Simulation summary

Ba1 Co1 O2 in I-42d by r2SCAN meta-GGA → formation energy -1.93 eV atom⁻¹
Be1 Mn4 Ni5 in P4/mmm by r2SCAN meta-GGA → formation energy -0.31 eV atom⁻¹
HfTiOs2P2 in P-62m by r2SCAN meta-GGA → formation energy -0.93 eV atom⁻¹
wurtzite MnO by PBE+U → formation energy -2.02 eV atom⁻¹; vs observed: MnO (manganosite, Fm-3m): formation enthalpy = -92 kcal/mol, or -1.99 eV/atom (298 K)
F1 Se1 Y1 in P4/nmm by r2SCAN meta-GGA → formation energy -3.19 eV atom⁻¹
cubic perovskite RbMnCl3 by r2SCAN+U → formation energy -1.92 eV atom⁻¹; vs observed: RbMnCl3 (hexagonal, hexagonal BaTiO3 type, P63/mmc): formation enthalpy = -224.7 kcal/mol, or -1.949 eV/atom (298 K, solution calorimetry)
Cl1 Mn1 in Pm-3m by r2SCAN+U+rVV10 → formation energy -0.33 eV atom⁻¹
Hf1 Ir1 Si1 in P-62m by r2SCAN meta-GGA → formation energy -1.13 eV atom⁻¹
Mo2Ni3Si in P63/mmc by r2SCAN meta-GGA → formation energy -0.34 eV atom⁻¹
zinc-blende MnSe in F-43m by HSE06 hybrid DFT → formation energy -1.07 eV atom⁻¹; vs observed: MnSe (Fm-3m): formation enthalpy = -154.9 kJ/mol
C2 O6 Sr1 Zn1 in P-4n2 by r2SCAN meta-GGA → formation energy -1.97 eV atom⁻¹
Mn1 O3 Sr1 in Pm-3m by r2SCAN meta-GGA → formation energy -2.59 eV atom⁻¹
F15 Fe3 In2 in P4/mmm by r2SCAN+U → formation energy -2.66 eV atom⁻¹
LaCo8Br in P-3 by r2SCAN meta-GGA → formation energy -0.20 eV atom⁻¹
Al2 Be1 O4 in Fd-3m by r2SCAN meta-GGA → formation energy -3.18 eV atom⁻¹; vs observed: Al2 Be1 O4 (chrysoberyl, Pnma): formation enthalpy = -2298.5 kJ/mol (298 K)
F1 Li1 in P63/mmc by r2SCAN meta-GGA → formation energy -3.13 eV atom⁻¹; vs observed: F1 Li1 (cubic, Fm-3m): formation enthalpy = -612.1 kJ/mol (298 K)
Heusler Ni2MnSb by DFT (PBE) → formation energy -0.09 eV atom⁻¹
La2Mn2Co13Br2 in P321 by r2SCAN meta-GGA → formation energy -0.25 eV atom⁻¹
B1 Co4 Mn2 Si1 in P4/mmm by r2SCAN meta-GGA → formation energy -0.19 eV atom⁻¹
H1 La1 Mn1 Si1 in P4/nmm by r2SCAN meta-GGA → formation energy -0.71 eV atom⁻¹
Al1 Fe3 O6 in R32 by PBE+U → formation energy -2.04 eV atom⁻¹
ScMnAsO in P4/nmm by r2SCAN+rVV10 → formation energy -1.91 eV atom⁻¹
B2 HfRu by r2SCAN meta-GGA → formation energy -0.86 eV atom⁻¹; vs observed: formation enthalpy = -183.6 kJ/mol (calorimetry)
Fe2 La1 O6 in P-31m by r2SCAN meta-GGA → formation energy -2.06 eV atom⁻¹
infinite-layer SrCuO2 in P4/mmm by r2SCAN meta-GGA → formation energy -1.93 eV atom⁻¹
Heusler Pd2MnAl by r2SCAN meta-GGA → formation energy -0.72 eV atom⁻¹
F3 Fe1 in P6/mmm by r2SCAN+U → formation energy -2.62 eV atom⁻¹; vs observed: F3 Fe1 (D0_12, R-3c): formation enthalpy = -1041.8 kJ/mol (298 K)
L21 Co2TiSi by r2SCAN meta-GGA → formation energy -0.69 eV atom⁻¹; vs observed: formation enthalpy = -245 kJ/mol (give or take 0.018, at 298 K, by direct synthesis calorimetry)
B1 Dy1 Ni4 in P6/mmm by r2SCAN meta-GGA → formation energy -0.49 eV atom⁻¹
Ga1 Mn2 Na1 O4 in Pmn21 by r2SCAN meta-GGA → formation energy -1.96 eV atom⁻¹
Cr1 F4 K6 Mo1 O7 in P3m1 by r2SCAN meta-GGA → formation energy -2.48 eV atom⁻¹
LiYMn2Si2 in P4mm by r2SCAN meta-GGA → formation energy -0.45 eV atom⁻¹